Formula & Space group & Case & experiment & Method & Remark & Result \\
\hline
NaLi$_{2}$BiCl$_{6}$ & R3 & - & - & DD-RSH-CAM & - & computed energy gap 6.36 eV \\
hexagonal Be$_{3}$N$_{2}$ & - & +2.4% equibiaxial strain in (0001) & Be3N2 (Ia-3): band gap 3.8 eV (film, ellipsometry) & RS-DDH & - & computed minimum direct band gap 6.522 eV \\
AuO2F6 & P-1 & at 1 GPa & - & BEEF-vdW & - & computed energy gap 0.24 eV \\
V2S3 & R-3c & at 2 GPa & - & PET-MAD-S 1.6 (machine-learned potential) & - & average volume per atom 15.3 Å³ per atom \\
Ti$_{2}$TaNbC$_{4}$ & Pmmm & - & - & DFT (PBEsol) & - & E$_{f}$ -0.84 eV/atom \\
HfPdGeSi & Pmn21 & - & - & HSE12 & - & DOS near E$_{F}$ (about ±0.2 eV) 0.273 states/eV per atom \\
La$_{2}$PtSe & R$\bar{3}$m & - & - & r2SCAN meta-GGA & without LO-TO splitting & top zone-centre optical mode 145 cm⁻¹ \\
Co7In & Fm-3m & - & - & LDA (VWN) & - & magnetic moment per atom 1.30 Bohr magnetons per atom \\
Ag2HgSiSeTe3 & Cm & - & - & DFT (PBEsol) & - & average volume per atom 29.0 Å³ per atom \\
MgMn$_{3}$STe$_{3}$ & C2 & - & - & DFT (PBEsol) & - & average volume per atom 26.7 Å³ per atom \\
Sr$_{3}$MgO & Pm$\bar{3}$m & - & - & r2SCAN meta-GGA & - & bulk elastic modulus 34 GPa \\
TaNiCuAl & F$\bar{4}$3m & - & - & mBEEF & - & average volume per atom 13.2 Å³ per atom \\
Pb$_{3}$SnS$_{4}$ & Amm2 & - & - & r2SCAN meta-GGA & without LO-TO splitting & top zone-centre optical mode 263 cm⁻¹ \\
Cd$_{3}$HgS$_{3}$Te & R3m & - & - & DFT (PBEsol) & - & G$_{H}$ 15.62 GPa; modulus of elasticity (Hill average) 42.77 GPa; elastic constant C$_{11}$ 80.15 GPa; elastic constant C$_{12}$ 44.34 GPa; elastic constant C$_{13}$ 39.36 GPa \\
MgScNO & P4/mmm & under 5 GPa pressure & - & HSEsol & - & average volume per atom 10.1 Å³ per atom \\
ZrVSe$_{2}$Te$_{2}$ & P3m1 & - & - & HSE06 hybrid DFT & - & DOS near E$_{F}$ (about ±0.2 eV) 0.272 states/eV per atom; electron spin polarization in an energy window around E$_{F}$ 45.93 %; maximum atom-resolved spin moment 1.803 μB \\
CaWO4 & I41/a & +3% uniaxial strain along [001], other dimensions held & unstrained CaWO4 (scheelite, I41/a): refractive index 1.918 (at 589 nm) & HSE06+BSE & - & ground-state direct-exciton binding energy 1.591 eV; E$_{X}$ (lowest bright state) 4.627 eV; n(589 nm) with excitonic effects 2.001 \\
MgY2SiO6 & R-3 & - & - & PBE0 & - & elastic constant C$_{44}$ 64.10 GPa; ν$_{H}$ 0.303; isotropic aggregate V$_{P}$ 7.327 km/s; polycrystalline transverse sound velocity 3.894 km/s; Debye temperature Θ$_{D}$ from the average sound velocity 597.0 K \\
BaZrSe$_{2}$ & P6$_{3}$/mmc & - & - & SevenNet-l3i5 (machine-learned potential) & - & elastic constant C$_{44}$ 44.57 GPa; ν$_{H}$ 0.267; isotropic aggregate V$_{P}$ 3.986 km/s; polycrystalline transverse sound velocity 2.248 km/s; Debye temperature Θ$_{D}$ from the average sound velocity 249.2 K \\
Hf$_{4}$PtCo & P4/mmm & - & - & r2SCAN meta-GGA & - & E$_{f}$ -0.51 eV/atom \\
Mg$_{2}$GeO$_{4}$ & Imma & - & Mg2GeO4 (Fd-3m): volume 10.01 Å³/atom (diffraction) & r2SCAN meta-GGA & - & average volume per atom 10.3 Å³ per atom \\
ScInGa$_{2}$N$_{4}$ & P2/m & +1% axial strain in the [001] direction & - & PET-MAD-S 1.6+D3(BJ) (machine-learned potential) & - & strain energy 1.093 meV atom⁻¹; stress along the uniaxial loading direction (positive for tension) 3.170 GPa \\
In$_{2}$TaAsO$_{8}$ & Cmmm & - & - & N12 & doubtful & average electronic part of the relative permittivity 4.955; static refractive index n(0) averaged over directions 2.226 \\
LaAlBr6 & Fm-3m & - & - & HSE06 hybrid DFT & - & E$_{f}$ -1.60 eV/atom \\